Q: What does r²SCAN give for Ca2Pd3Au [R-3m]?
A: The average net Bader charge per Ca atom is 1.39 e, the average net Bader charge per Pd atom is -0.65 e and the average net Bader charge per Au atom is -0.82 e.

Task: estimate the r2SCAN+rVV10 result for LaSbAs2 [Cm].
Answer: fraction of incident sunlight absorbed by an opaque specimen 50 %, fraction of daylight transmitted by a 10-nm-thick film 22 %, energy width ΔE of the hyperbolic window 0.00 eV and interband ε2 averaged over 800–2500 nm 18

Q: What does r2SCAN+rVV10 give for Fr2SnSeS2 [C2/m]?
A: The energy above the convex hull is 0.0 meV per atom, the mass density is 5.12 g/cm3 and the heat of formation with spin-orbit effects included is -1.103 eV atom⁻¹.

Q: What does r²SCAN give for MgSn [R-3m]?
A: The ε2 at 3 eV excluding the intraband (Drude) term is 19 and the ε2 at 5 eV excluding the intraband (Drude) term is 2.8.

Task: estimate the r²SCAN result for La2RhAl3 [R-3m].
Answer: elastic stiffness C11 138 GPa, elastic stiffness C12 48.5 GPa, elastic stiffness C13 64.3 GPa, elastic stiffness C33 139 GPa, elastic stiffness C44 51.3 GPa and elastic stiffness C14 -4.0 GPa

Task: estimate the r2SCAN+rVV10 result for C20H10Cl6O2 [P-1].
Answer: average net Bader charge per C atom 0.13 e, average net Bader charge per H atom 0.08 e, average net Bader charge per O atom -1.14 e and average net Bader charge per Cl atom -0.20 e

Task: estimate the r²SCAN result for Ca5AgO6 [C2/m].
Answer: electron density-of-states effective mass 22 mₑ, NC (300 K) 2.7e+21 per cm³, CB1–CB2 separation within the CBM spin channel 3.12 eV, hole effective mass mp* 2.3 mₑ, effective hole mass for density of states calculations 8.1 mₑ and effective density of states in the valence band at 300 K 5.8e+20 per cm³

Q: What does r2SCAN+rVV10 give for HgSn2As2 [R-3m]?
A: The shortest Sn–As bond length is 2.67 Å and the shortest Hg–Sn bond length is 3.12 Å.

Q: What does HSE give for FeTiF6 [C2]?
A: The computed band gap Eg is 2.3 eV.

Task: estimate the r²SCAN result for BaLaMgTaO6 [F-43m].
Answer: E(VB) − E(VB−1) 0.00 eV

Q: What does r²SCAN give for La2CePt3Sn3 [Amm2]?
A: The average volume per atom is 24 A^3/atom.

Q: What does r2SCAN+rVV10 give for Rb2Se3 [Cmc2_1]?
A: The average volume per atom is 33 A^3/atom.
In experiments on it, the volume is 34.02 Å³/atom (diffraction).

Task: estimate the r²SCAN result for Ta2Rh2InSb [I-42d].
Answer: me* (∥ ab) 0.32 mₑ and me* along c 0.71 mₑ

Q: What does r²SCAN give for Ba3Lu2UO9 [P-3m1]?
A: The electron density-of-states effective mass is 31 mₑ, the NC (300 K) is 4.4e+21 per cm³, the E_CB2 − E_CB1 is 0.78 eV, the hole effective mass mp* is 1.9 mₑ, the effective hole mass for density of states calculations is 6.6 mₑ and the effective density of states in the valence band at 300 K is 4.3e+20 per cm³.

Q: What does r²SCAN give for LaRh6GeSb3 [P-6m2]?
A: The shortest Rh–Ge bond length is 2.53 Å, the shortest Rh–Sb bond length is 2.60 Å and the shortest La–Sb bond length is 3.21 Å.

Task: estimate the r²SCAN result for Pd3Au2Ga8 [Cmmm].
Answer: ΔHf -0.4 eV atom⁻¹

Q: What does r2SCAN + SOC give for C11H14N3O5P [P-1]?
A: The valence-band spin-splitting energy is 0.00 meV, the valence-band spin-splitting constant is 0.00 eV Å, the conduction-band spin splitting is 0.00 meV and the spin-splitting parameter α of the conduction band is 0.00 eV Å.

Task: estimate the r²SCAN result for Ca4Mg3 [R-3].
Answer: modulus of elasticity in shear 11.3 GPa, E-modulus 29.3 GPa, transverse contraction ratio 0.30, mass density 1.68 g/cm3, hydrostatic bulk modulus 24.3 GPa and A^U 5.8

Task: estimate the r2SCAN+rVV10 result for C7H5ClN2O2 [P-1].
Answer: electron density-of-states effective mass 3.4 mₑ, NC (300 K) 1.6e+20 per cm³, E_CB2 − E_CB1 0.18 eV, hole effective mass mp* 2.4 mₑ, effective hole mass for density of states calculations 3.9 mₑ and effective density of states in the valence band at 300 K 1.9e+20 per cm³

Q: What does r²SCAN give for MgZn(SO4)2 [P2_1/c]?
A: The average volume per atom is 11 A^3/atom.

Task: estimate the r²SCAN result for Li2PbSiSe2S2 [C2].
Answer: average net Bader charge per Li atom 0.89 e, average net Bader charge per Pb atom 1.09 e, average net Bader charge per Si atom 2.49 e, average net Bader charge per Se atom -1.27 e and average net Bader charge per S atom -1.41 e

Task: estimate the r²SCAN result for Y8Ru3Pt2 [Cmmm].
Answer: D(EF) with spin-orbit interaction 0.56 per eV per atom and atomization energy per atom with SOC 5.33 eV atom⁻¹

Task: estimate the r²SCAN result for Ni4BP [P4/mmm].
Answer: unscreened intraband plasma energy 5.77 eV, minimum unscreened plasma energy over polarizations 5.24 eV, first (lowest) plasmon energy 19.27 eV, plasmonic quality factor −ε1/ε2 at 633 nm 0.29, fraction of incident sunlight absorbed by an opaque specimen 37 % and fraction of daylight transmitted by a 10-nm-thick film 31 %

Q: What does r²SCAN give for MgZr4Zn5 [P4/mmm]?
A: The average net Bader charge per Mg atom is 1.54 e, the average net Bader charge per Zr atom is 1.09 e and the average net Bader charge per Zn atom is -1.18 e.

Q: What does r²SCAN give for RbLiO [Pnma]?
A: The hole eff. mass (b direction) is 7.9 mₑ, the hole effective mass along the c axis is 19 mₑ and the hole effective mass along [100] is 23 mₑ.

Q: What does r²SCAN give for Pd2TeO6 [P4_2/mnm]?
A: The modulus of elasticity in shear is 67.6 GPa, the E-modulus is 182 GPa, the transverse contraction ratio is 0.35, the mass density is 7.02 g/cm3, the hydrostatic bulk modulus is 195 GPa and the A^U is 1.6.

Task: estimate the r2SCAN+rVV10 result for La8GeTe4S3 [R-3m].
Answer: S 3p-band center vs. EF (occupied states) -4.66 eV

Q: What does r²SCAN give for Ti2CrSi2 [P4/mbm]?
A: The average volume per atom is 14 A^3/atom.

Q: What does r²SCAN give for ZrTiPd2Cu2In2 [P-4m2]?
A: The dip position in the reflection spectrum is 470 nm and the reflectance at the dip minimum is 38 %.

Task: estimate the r²SCAN result for ScCu2Al2 [I4/mmm].
Answer: average net Bader charge per Sc atom 1.59 e, average net Bader charge per Cu atom -2.00 e and average net Bader charge per Al atom 1.20 e

Q: What does r²SCAN give for SrIrIO6 [P312]?
A: The Ir 5d orbital occupancy per atom is 6.9, the centroid of the occupied Ir 5d PDOS (E_VBM = 0) is -2.54 eV, the I 5p orbital occupancy per atom is 1.6, the centroid of the occupied I 5p PDOS (E_VBM = 0) is -7.88 eV, the O 2p orbital occupancy per atom is 4.9 and the centroid of the occupied O 2p PDOS (E_VBM = 0) is -4.32 eV.

Q: What does r²SCAN give for YRh2Zn3 [P6/mmm] (remark: metallic, and in good metals electrons carry most of the heat)?
A: The carrier thermal conductivity at 300 K according to the Wiedemann–Franz law is 45 W m⁻¹ K⁻¹, the bulk/shear modulus ratio is 2.73, the speed of longitudinal sound waves is 4.87 km/s, the transverse sound velocity is 2.42 km/s, the mean sound velocity vm is 2.71 km/s, the Debye temperature TD is 317 K and the glass limit of κ_lat is 0.83 W m⁻¹ K⁻¹.